Simulation summary

Task: estimate the PBEsol result for WTi5ZrN7 (space group R3m).
Answer: density ρ 7.471 g/cm3, average nearest-neighbor distance 2.119 Å, a-axis lattice constant 3.009 Å, length of lattice vector c 52.10 Å and avg. NN distance at the W site (6 neighbors) 2.150 Å

Task: estimate the r2SCAN result for Nb5W4Co (space group P4/mmm) (remark: not the ground state; doubtful).
Answer: density ρ 12.80 g/cm3, average nearest-neighbor distance 2.759 Å, a-axis lattice constant 3.210 Å, length of lattice vector c 15.86 Å and avg. NN distance at the Co site (8 neighbors) 2.707 Å

Task: estimate the r2SCAN result for Ti3Ir (space group Fm-3m) (remark: not the ground state).
Answer: density ρ 8.888 g/cm3, average nearest-neighbor distance 2.731 Å, a-axis lattice constant 6.308 Å and shortest distance between iridium and a neighbouring atom 2.731 Å

Q: What does r2SCAN give for Ba3Cu (space group Cmmm)?
A: The density ρ is 3.638 g/cm3, the average nearest-neighbor distance is 3.211 Å, the a-axis lattice constant is 6.702 Å, the unit cell dimension b is 14.02 Å, the length of lattice vector c is 4.620 Å and the avg. NN distance at the Cu site (6 neighbors) is 3.227 Å.

Q: What does r2SCAN give for NiPt5Cu4 (space group P4/mmm)?
A: The density ρ is 15.95 g/cm3, the average nearest-neighbor distance is 2.626 Å, the a-axis lattice constant is 2.743 Å, the length of lattice vector c is 17.82 Å and the avg. NN distance at the Ni site (12 neighbors) is 2.647 Å.

Task: estimate the r2SCAN result for ScHfRuIn (space group P4mm).
Answer: density ρ 9.464 g/cm3, average nearest-neighbor distance 2.857 Å, a-axis lattice constant 3.230 Å, length of lattice vector c 7.387 Å and avg. NN distance at the Hf site (13 neighbors) 3.043 Å

Q: What does HSE06 give for Ge6SiO8 (space group F-43m)?
A: The density ρ is 4.046 g/cm3, the average nearest-neighbor distance is 1.819 Å, the a-axis lattice constant is 9.904 Å and the avg. NN distance at the Ge site (2 neighbors) is 1.908 Å.

Q: What does r2SCAN give for Ti2Ta2Ru2Co3Ni3 (space group P1)?
A: The density ρ is 10.77 g/cm3, the average nearest-neighbor distance is 2.446 Å, the a-axis lattice constant is 4.721 Å, the unit cell dimension b is 4.725 Å and the length of lattice vector c is 8.518 Å.

Task: estimate the PBEsol result for ScTlF6 (space group R-3).
Answer: density ρ 4.771 g/cm3, average nearest-neighbor distance 2.035 Å, a-axis lattice constant 5.479 Å, length of lattice vector c 14.59 Å and avg. NN distance at the Sc site (6 neighbors) 2.016 Å

Q: What does r2SCAN give for Ti2Mg5 (space group R-3m)?
A: The density ρ is 2.506 g/cm3, the average nearest-neighbor distance is 2.991 Å, the a-axis lattice constant is 3.080 Å, the length of lattice vector c is 52.56 Å and the avg. NN distance at the Mg site (12 neighbors) is 3.106 Å.

As measured, C (P63/mmc) has a = 2.518, c = 4.178 Å (polycrystal, XRD). As measured, C (pyrolytic graphite, P63/mmc) has a density of 2.2 g/cm³ (298 K).
Task: estimate the HSE06 result for lonsdaleite (C) (space group P63/mmc).
Answer: density ρ 3.564 g/cm3, average nearest-neighbor distance 1.532 Å, a-axis lattice constant 2.495 Å, length of lattice vector c 4.152 Å and shortest distance between carbon and a neighbouring atom 1.532 Å

Q: What does r2SCAN give for PdGe4 (space group P3_121)?
A: The density ρ is 7.241 g/cm3, the average nearest-neighbor distance is 2.589 Å, the a-axis lattice constant is 6.307 Å, the length of lattice vector c is 7.927 Å and the avg. NN distance at the Pd site (8 neighbors) is 2.610 Å.

Experimentally, Co2B (tetragonal, I4/mcm) has a density of 8.05 g/cm³.
Q: What does r2SCAN give for Co2B (space group P6_3/mmc)?
A: The density ρ is 7.872 g/cm3, the average nearest-neighbor distance is 2.016 Å, the a-axis lattice constant is 2.581 Å, the length of lattice vector c is 9.411 Å and the avg. NN distance at the Co site (3 neighbors) is 2.016 Å.

Task: estimate the r2SCAN result for TiAlCu3 (space group R3m) (R3m order with 50% unlike pairs).
Answer: density ρ 6.548 g/cm3, average nearest-neighbor distance 2.460 Å, a-axis lattice constant 4.137 Å and length of lattice vector c 27.26 Å

Q: What does r2SCAN give for Ga7P3As3Sb (space group Imm2)?
A: The density ρ is 4.906 g/cm3, the average nearest-neighbor distance is 2.422 Å, the a-axis lattice constant is 3.989 Å, the unit cell dimension b is 3.991 Å, the length of lattice vector c is 39.43 Å and the avg. NN distance at the Ga site (4 neighbors) is 2.443 Å.

Task: estimate the PBEsol result for BeCd2S2Se (space group I4mm).
Answer: density ρ 5.599 g/cm3, average nearest-neighbor distance 2.413 Å, a-axis lattice constant 3.803 Å, length of lattice vector c 15.46 Å and avg. NN distance at the Be site (6 neighbors) 2.571 Å

Q: What does HSE06 give for B2SbAs (space group Cm) (Cm order with 56% unlike pairs)?
A: The density ρ is 5.798 g/cm3, the average nearest-neighbor distance is 2.115 Å, the a-axis lattice constant is 13.17 Å, the unit cell dimension b is 3.519 Å, the length of lattice vector c is 8.419 Å and the angle between the a and c axes of the conventional cell is 105.9 deg.

Task: estimate the r2SCAN result for IrHgS4 (space group P2/m).
Answer: density ρ 7.328 g/cm3, average nearest-neighbor distance 2.306 Å, a-axis lattice constant 4.503 Å, unit cell dimension b 3.645 Å, length of lattice vector c 7.240 Å and angle between the a and c axes of the conventional cell 96.45 deg

Q: What does PBEsol give for In2SnGeTe4 (space group P-1) (P-1 order)?
A: The density ρ is 6.720 g/cm3, the average nearest-neighbor distance is 3.019 Å, the a-axis lattice constant is 8.640 Å, the unit cell dimension b is 8.671 Å and the length of lattice vector c is 11.45 Å.

Task: estimate the PBEsol result for Sm2NiZnO6 (space group C2/m).
Answer: density ρ 7.971 g/cm3, average nearest-neighbor distance 1.966 Å, a-axis lattice constant 9.215 Å, unit cell dimension b 5.277 Å, length of lattice vector c 5.432 Å and angle between the a and c axes of the conventional cell 124.8 deg

Q: What does r2SCAN give for Al6O (space group R-3m)?
A: The density ρ is 1.961 g/cm3, the average nearest-neighbor distance is 2.122 Å, the a-axis lattice constant is 7.373 Å, the length of lattice vector c is 19.20 Å and the d_avg (Al site to first-shell neighbours) is 2.542 Å.

Experimentally, Fe7Si (phase not stated) has a density of 7.49 g/cm³ (initial density of shock-wave samples).
Task: estimate the PBEsol result for Fe7Si (space group I4/mmm).
Answer: density ρ 8.101 g/cm3, average nearest-neighbor distance 2.397 Å, a-axis lattice constant 3.940 Å, length of lattice vector c 11.06 Å and avg. NN distance at the Si site (14 neighbors) 2.566 Å

Task: estimate the r2SCAN result for Ru3Ni2Cu (space group P3m1) (remark: doubtful).
Answer: density ρ 10.76 g/cm3

Q: What does HSE06 give for MgHgZn2TeSe3 (space group Cm) (Cm order with 50% unlike pairs)?
A: The density ρ is 5.574 g/cm3, the average nearest-neighbor distance is 2.534 Å, the a-axis lattice constant is 11.89 Å, the unit cell dimension b is 8.485 Å, the length of lattice vector c is 8.507 Å and the angle between the a and c axes of the conventional cell is 90.34 deg.

Task: estimate the PBEsol result for MnSn2 (space group P4/mmm) (remark: not the ground state).
Answer: density ρ 7.500 g/cm3, average nearest-neighbor distance 2.764 Å, a-axis lattice constant 4.636 Å, length of lattice vector c 3.012 Å and avg. NN distance at the Sn site (10 neighbors) 3.019 Å

Task: estimate the r2SCAN result for Ag2CuSnTe4 (space group Ama2).
Answer: density ρ 6.111 g/cm3, average nearest-neighbor distance 2.664 Å, a-axis lattice constant 8.867 Å, unit cell dimension b 8.935 Å and length of lattice vector c 12.46 Å

Q: What does HSE06+D3 give for Rn (space group Im-3m)?
A: The density ρ is 4.806 g/cm3, the average nearest-neighbor distance is 4.636 Å, the a-axis lattice constant is 5.353 Å and the shortest distance between radon and a neighbouring atom is 4.636 Å.

Q: What does HSE06+D3 give for C2H6Hg2O6Te2 (space group C2/c) (at 6 GPa)?
A: The density ρ is 6.953 g/cm3, the average nearest-neighbor distance is 1.562 Å and the avg. NN distance at the Te site (3 neighbors) is 1.911 Å.

In the lab, HfSiO4 (hafnon (zircon type), I41/amd) shows a density of 6.97 g/cm³.
Q: What does r2SCAN give for HfSiO4 (space group P-4m2)?
A: The density ρ is 7.417 g/cm3, the average nearest-neighbor distance is 1.859 Å, the a-axis lattice constant is 3.295 Å, the length of lattice vector c is 5.581 Å and the avg. NN distance at the Si site (4 neighbors) is 1.794 Å.

Task: estimate the PBEsol result for Eu2Au4AgSn3 (space group P-4m2).
Answer: density ρ 11.09 g/cm3, average nearest-neighbor distance 2.827 Å, a-axis lattice constant 4.602 Å, length of lattice vector c 11.00 Å and avg. NN distance at the Eu site (16 neighbors) 3.545 Å

Task: estimate the r2SCAN result for AgTi4 (space group R-3m).
Answer: density ρ 5.744 g/cm3, average nearest-neighbor distance 2.822 Å, a-axis lattice constant 2.916 Å, length of lattice vector c 35.27 Å and avg. NN distance at the Ti site (12 neighbors) 2.899 Å

Task: estimate the PBEsol result for Hf4Ni3Co (space group Pmmm).
Answer: density ρ 12.89 g/cm3, average nearest-neighbor distance 2.698 Å, a-axis lattice constant 3.115 Å, unit cell dimension b 4.428 Å, length of lattice vector c 8.863 Å and avg. NN distance at the Ni site (8 neighbors) 2.712 Å